1. SbGaSe2Te (Cm, monoclinic), +2.4% strain applied along the [001] axis: PBE+D3(BJ) volume 25.6 Å³ per atom
2. GaSe (Fm-3m, cubic): DFT (LDA) volume 19.6 Å³ per atom [expt.: GaSe (P63/mmc): volume = 24.24 Å³/atom (diffraction)]
3. LiNa5Se6 (P-62m, hexagonal), under an applied pressure of 3 GPa: DFT (LDA) volume 21.5 Å³ per atom
4. MoZrN2 (P-3m1, trigonal): DFT-PBE volume 11.2 Å³ per atom
5. Sn2ZrHfS8 (P3m1, trigonal), biaxially strained by +0.8% in the (0001) plane: PET-OMAD-S+D3(BJ) (machine-learned potential) volume 21.1 Å³ per atom
6. BaSrIn2O5 (Cc), +0.5% uniaxial strain along [100]: SevenNet-0 (machine-learned potential) volume 17.0 Å³ per atom
7. ZnS (R3m, rhombohedral): MACE-MPA-0 (machine-learned potential) volume 20.2 Å³ per atom [expt.: ZnS (16-layer polytype, P63mc): volume = 19.78 Å³/atom (diffraction)]
8. ScLaO3 (P3m1, trigonal): MACE-MPA-0 (machine-learned potential) volume 14.3 Å³ per atom [expt.: ScLaO3 (Pnma): volume = 13.31 Å³/atom (diffraction)]
9. MoW2HfN4 (P-6m2, hexagonal): SevenNet-l3i5 (machine-learned potential) volume 10.6 Å³ per atom
10. Mo3VN4 (P-3m1, trigonal): DFT (r2SCAN) volume 9.7 Å³ per atom
11. Sb2PI (P3m1, trigonal): PBE+D3(BJ) volume 27.5 Å³ per atom
12. ZnSnO2 (R-3m, rhombohedral): DFT (LDA) volume 14.4 Å³ per atom
13. fluorite-type CoSi2, biaxially strained by +3% in the (001) plane: DFT-PBE volume 13.2 Å³ per atom [expt.: unstrained CoSi2 (Fm-3m): volume = 12.87 Å³/atom (diffraction)]
14. SiO2 (P6_322, hexagonal), biaxially strained by -1.5% in the (11-20) plane: CHGNet 0.3.0 (machine-learned potential) volume 15.6 Å³ per atom [expt.: unstrained SiO2 (P3221): volume = 12.56 Å³/atom (diffraction)]
15. C15 Co2Nb, biaxially strained by +2% in the (001) plane: PET-MAD-S 1.6 (machine-learned potential) volume 12.6 Å³ per atom [expt.: unstrained Co2Nb (Fd-3m): volume = 12.95 Å³/atom (diffraction)]
16. Pb5STe4 (I4/mmm), +2% biaxial strain in the (001) plane: MACE-MPA-0 (machine-learned potential) volume 35.1 Å³ per atom
17. HfNi12Ga3 (P4/mmm): DFT (LDA) volume 11.0 Å³ per atom
18. PtCo2RuSi8 (Pmmm, orthorhombic), under an applied pressure of 12 GPa: DFT (r2SCAN) volume 13.1 Å³ per atom
19. Zr3HfO8 (Pmm2, orthorhombic), biaxially strained by +1.5% in the (010) plane: DFT-PBE volume 11.7 Å³ per atom
20. NbTaC2 (Imma, orthorhombic): MACE-MPA-0 (machine-learned potential) volume 11.3 Å³ per atom
21. Si3Ge5 (P-43m, cubic): DFT-PBEsol volume 22.0 Å³ per atom
22. Sn3ZrS8 (R-3m, rhombohedral), biaxially strained by +1.5% in the (0001) plane: PET-OMAD-S+D3(BJ) (machine-learned potential) volume 22.2 Å³ per atom
23. ReMo3S8 (P-6m2, hexagonal): GFN1-xTB (tight binding) (remark: doubtful: it relaxed to a cell whose proportions differ from the given one's by over 8%) volume 17.8 Å³ per atom
24. CrB-type SrSi (Cmcm, orthorhombic), biaxially strained by -1.2% in the (100) plane: PET-OMAD-S (machine-learned potential) volume 26.3 Å³ per atom [expt.: unstrained SrSi (Cmcm): volume = 27.64 Å³/atom (diffraction)]
25. anatase HfO2: DFT (LDA) volume 13.5 Å³ per atom [expt.: HfO2 (P21/c): volume = 11.53 Å³/atom (diffraction)]
26. Al2Mn21B6 (Fm-3m, cubic): DFT-PBE volume 10.2 Å³ per atom
27. ZrAgTeSe (R3m), at 8 GPa: DFT (LDA) volume 20.7 Å³ per atom
28. MgSnAl4O8 (F-43m): DFT-PBE volume 10.8 Å³ per atom
29. PbMg4SiO8 (F-43m, cubic): DFT-PBEsol volume 10.8 Å³ per atom
30. AuSi4 (Ccce): DFT-PBEsol volume 16.0 Å³ per atom
31. Na5In3O4 (Pmm2, orthorhombic): DFT-PBE volume 18.7 Å³ per atom
32. SnZrSSe3 (P3m1, trigonal), biaxially strained by -2.4% in the (0001) plane: rev-vdW-DF2 volume 24.3 Å³ per atom